Task: estimate the PBE result for the (101) face of tetragonal manganese distannide [I4/mcm] (t$_{film}$ = 4.1 Å).
Answer: computed energy band gap 0.00 eV

Task: estimate the PBE result for the (100) face of orthorhombic AgCuNiSn [Pmn2$_1$] (t$_{film}$ = 6.7 Å).
Answer: computed energy band gap 0.00 eV

Task: estimate the PBEsol result for rhombohedral NaLiNb$_2$O$_6$ [R3].
Answer: computed energy band gap 4.05 eV

Q: What does HSEsol give for rhombohedral AlGaMgO$_4$ [R3m]?
A: The computed energy band gap is 4.35 eV.

Q: What does PBE give for tetragonal CsTlClI [P4mm]?
A: The computed energy band gap is 2.76 eV.

Q: What does LDA give for the (11-20) face of hexagonal AlCu [P-6m2] (t$_{film}$ = 5.6 Å)?
A: The computed energy band gap is 0.00 eV.
Experimentally, bulk AlCu (body-centered orthorhombic) has a band gap of 0 eV (metallic, no gap).

Task: estimate the HSEsol result for the (11-20) surface of B2NP [R3m] (10.2 Å film) (remark: doubtful: the step to a band edge, which was taken from another method's bands, may not hold here).
Answer: computed energy band gap 0.73 eV

Q: What does HSE06@PBE give for LiNbO3-type lithium tantalate?
A: The computed energy band gap is 5.65 eV.
When it is measured, the band gap is 4.8 eV (powder, UV-vis diffuse reflectance).

Q: What does PBEsol give for the (11-20) face of trigonal PtNi$_2$CuAl$_6$ [P3m1] (t$_{film}$ = 6.1 Å)?
A: The computed energy band gap is 0.00 eV.

Q: What does PBEsol give for the (11-20) face of hexagonal GdZnSi [P-6m2] (t$_{film}$ = 6.1 Å)?
A: The computed energy band gap is 0.00 eV.

Q: What does PBEsol give for monoclinic TaNbN$_2$ [Pc]?
A: The computed energy band gap is 0.46 eV.

Q: What does revPBE+D3(BJ) give for a sheet of β-GaS [P63/mmc] (1 layer)?
A: The computed energy band gap is 2.55 eV.
Experimentally, GaS (hexagonal layered, P63/mmc) has an optical gap of 3.02 eV (few layers, film, 2 layers, UV-visible absorption spectroscopy).

Q: What does revPBE+D3(BJ) give for the (11-20) face of trigonal MgZnSSe [P3m1] (t$_{film}$ = 8.1 Å)?
A: The computed energy band gap is 2.70 eV.

Task: estimate the PBE0@PBE result for a thin (110)-oriented layer of cadmium pyroarsenate (around 11 angstroms thick, outermost oxygen swapped out for selenium).
Answer: computed energy band gap 3.56 eV

Task: estimate the RPBE result for trigonal Sc$_2$VN$_3$ [P-3m1].
Answer: computed energy band gap 0.00 eV

Task: estimate the HSE06@PBE result for a 2D form of monoclinic Sn$_5$S$_3$Se$_7$ [Cm] (1-layer).
Answer: computed energy band gap 1.50 eV

Q: What does PBEsol give for hexagonal LaIrCd [P-62m]?
A: The computed energy band gap is 0.00 eV.

Q: What does LDA give for the (100) face of tetragonal ZrGeTe [P4/nmm] (t$_{film}$ = 11.6 Å)?
A: The computed energy band gap is 0.00 eV.
When bulk ZrGeTe (tetragonal ZrSiS-type (PbFCl-type), P4/nmm) is measured, the band gap is 0 eV (metallic, no gap).

Task: estimate the HSE06 result for In4AsSb3 [P-43m].
Answer: computed energy band gap 0.23 eV

Q: What does PBE give for tetragonal aluminum arsenate [I-4]?
A: The computed energy band gap is 4.23 eV.

Q: What does PBEsol+SOC give for monoclinic Re$_2$SiGe [P2$_1$]?
A: The computed energy band gap is 0.00 eV.

Q: What does rVV10 give for the (110) face of B2 MgRh (t$_{film}$ = 4.4 Å)?
A: The computed energy band gap is 0.00 eV.

Task: estimate the r2SCAN+rVV10 result for trigonal Ge$_2$Sc$_2$Se$_5$ [P-3m1].
Answer: computed energy band gap 0.97 eV

Q: What does HSE06 give for the (001) face of tetragonal sodium borohydride [P4$_2$/nmc] (t$_{film}$ = 11.6 Å)?
A: The computed energy band gap is 6.92 eV.